DFT results

trigonal In<sub>2</sub>VTe<sub>4</sub> in P-3m1 / HSE06 / calculated least direct gap 1.13 eV
tetragonal YPd<sub>2</sub>Si<sub>2</sub>(103) surface in I4/mmm / r2SCAN / work function 4.12 eV
tetragonal Hg<sub>2</sub>SiS<sub>4</sub>(001) surface in I-4 / r2SCAN+rVV10 (remark: may be polar) / surface energy 0.87 J/m2
tetragonal Y<sub>3</sub>Si<sub>6</sub>N<sub>11</sub> in P4bm, O interstitial (O<sub>i</sub>) / r2SCAN, against HSE06's band edges / defect's acceptor level, above the valence-band top 1.74 eV / defect's deepest level, from the nearer band edge 1.74 eV
Zr10Ir3Pt3 in P-62m / r2SCAN / surface energy of the lowest termination of the easiest face 1.62 J/m²
gamma-copper(I) iodide(100) surface in F-43m / HSE06, as a correction to r2SCAN+rVV10 (remark: about 0.4 eV less on a face of like energy) / ionisation energy by HSE06 5.97 eV / electron affinity by HSE06 3.25 eV; vs experiment: CuI (F-43m): ionisation energy 6 eV (photoemission threshold), electron affinity 2.1 eV
tetragonal Pd<sub>8</sub>In<sub>2</sub>Te in P4/mmm / r2SCAN / net moment 0.00 μB/atom
monoclinic Hg<sub>8</sub>Cd<sub>3</sub>OsTe<sub>8</sub>S<sub>4</sub> in Cm / HSEsol / calculated band gap 0.05 eV
monoclinic lanthanum(III) tungstate in C2/c / r2SCAN, Reuss's bound at 300 K / Reuss bulk modulus at 300 K by r2SCAN 61.3 GPa; vs experiment: bulk modulus 63.4 GPa (powder, diamond-anvil-cell XRD to 6 GPa)
monoclinic La<sub>5</sub>Pt<sub>2</sub>O<sub>12</sub> in C2/m / r2SCAN / density 7.22 g/cm³ / energy above competing phases -16 meV/atom / cohesive energy 6.15 eV/atom / states at Fermi level 0.30 per eV per atom
triclinic LuMg<sub>8</sub>Sb<sub>7</sub>F<sub>40</sub> in P1, non-spin-polarized / r2SCAN / calculated band gap 4.75 eV
tetragonal ordered Cd<sub>0.5</sub>Zn<sub>0.5</sub>SiAs<sub>2</sub>(110) surface in I-4 / r2SCAN+rVV10 / surface energy 0.82 J/m2